DFT results

Within HSE, rhombohedral lutetium potassium oxide (LuKO2) (R-3m) is found to have a calculated band gap of 2.3 eV.

Within HSE, rhombohedral francium rubidium silver arsenide (FrRb2Ag3As2) (R-3m) is found to have a calculated band gap of 1.9 eV.

Within rev-vdW-DF2, Ag4IrCu (I422) is found to have a calculated band gap of 0.0 eV.

Within mBEEF, Sc2RuIn (P4/mmm) (at 6 GPa) is found to have a calculated band gap of 0.0 eV.

Within GW (G0W0@r²SCAN), monoclinic AgBS2 (Cc) (at p = 4 GPa) is found to have a calculated band gap of 1.8 eV.

monoclinic CoPt2Cu intermetallic (C2/m) was studied in HSE12, where its calculated band gap equals 0.0 eV.

Within r²SCAN+D4, trigonal Zn2Ba2O2SeTe (P3m1) is found to have a calculated band gap of 1.5 eV.

tetragonal indium aluminum phosphide (In3AlP4) (I-42m) was studied in GGA-PBEsol, where its calculated band gap equals 1.2 eV. In the lab, In3AlP4 (alloy, P63mc) shows a band gap of 2.05 eV (nanostructure, 300 K, cathodoluminescence).

tetragonal ZrHfGe2O8 (I-4m2) ((100) in-plane biaxial strain of +3%, no out-of-plane cell relaxation) was studied in HSE, where its calculated band gap equals 5.7 eV.

wurtzite MgTe (P63mc) (+1.5% biaxial strain in the (0001) plane) was studied in GGA-PBEsol, where its calculated band gap equals 2.2 eV. In experiments on unstrained MgTe (β, wurtzite, P63mc), the band gap is 3.49 eV (direct).

Within HSE, tetragonal VCrBa2SO5 (I4mm) (remark: not the ground state) is found to have a calculated band gap of 1.4 eV.

Within HISS, trigonal tantalum tungsten molybdenum sulfide (TaWMo2S8) (P3m1) ((0001) in-plane biaxial strain of +1.5%, no out-of-plane cell relaxation) is found to have a calculated band gap of 0.0 eV.

monoclinic Ga3InP3Sb (Pm) was studied in SCAN (remark: doubtful: the gap is so narrow that the bands may be crossed or inverted), where its calculated band gap equals 0.1 eV.

Within WC, Sr2AlNbO6 (Fm-3m) is found to have a calculated band gap of 3.0 eV.

Within WC, hexagonal KClF2 (P63/mmc) is found to have a calculated band gap of 3.4 eV.

rhombohedral Ga2CaB2O7 (R32) (at p = 2 GPa) was studied in HISS, where its calculated band gap equals 6.9 eV.

Within HSE06+D3(BJ), monoclinic TaHfS2Se2 (P2/m) is found to have a calculated band gap of 0.0 eV.

Within HSE, orthorhombic lutetium niobium germanide (LuNbGe4) (Amm2) is found to have a calculated band gap of 0.0 eV.

trigonal Mg2Cd2SSe3 (P3m1) was studied in TASK, where its calculated band gap equals 2.9 eV.

trigonal PtNiCuAl3 intermetallic (P3m1) was studied in HSE, where its calculated band gap equals 0.0 eV.

Within HSE, CsK3AuCl3 (Pm-3m) (+3% biaxial strain in the (111) plane) is found to have a calculated band gap of 4.4 eV.

Within HSE, orthorhombic sodium indium phosphide (Na3InP2) (Ibam) ((001)-plane biaxial strain: -3%) is found to have a calculated band gap of 1.6 eV. In the lab, unstrained Na3InP2 (P21/c) shows a band gap of 1.37 eV (powder, UV-Vis reflectance).

Within GGA-PBEsol, tetragonal CdAu2SiTe4 (I-42m) is found to have a calculated band gap of 0.0 eV.

orthorhombic cadmium lead sulfide (CdPb2S3) (Immm) was studied in DD-RSH-CAM, where its calculated band gap equals 1.1 eV.

Within HSE, trigonal potassium lanthanum tin fluoride (KLaSnF6) (P3) is found to have a calculated band gap of 5.4 eV.

Within r²SCAN+SOC, orthorhombic silver boride (Ag2B) (Pnnm) (in the Pt2B lattice) is found to have a calculated band gap of 0.0 eV.

Within HSE, orthorhombic potassium silver antimonide (K2AgSb) (Cmcm) is found to have a calculated band gap of 1.7 eV.

Within HSE, Au2InSn (I-4m2) (on the lattice of Au2PdSn) is found to have a calculated band gap of 0.0 eV.

cubic barium hafnium palladium oxide (Ba2HfPdO6) (Fm-3m) was studied in r²SCAN, where its calculated band gap equals 1.5 eV.

trigonal strontium calcium selenide (Sr2CaSe3) (P-3m1) (in the Sr2CaS3 lattice) was studied in DD-RSH-CAM, where its calculated band gap equals 3.2 eV.

tetragonal MoAu3Zn2 intermetallic (P4/mmm) was studied in HSE, where its calculated band gap equals 0.0 eV.

Within GGA-PBEsol, Ta2PtPd (Cmmm) (+1% biaxial strain in the (001) plane) is found to have a calculated band gap of 0.0 eV.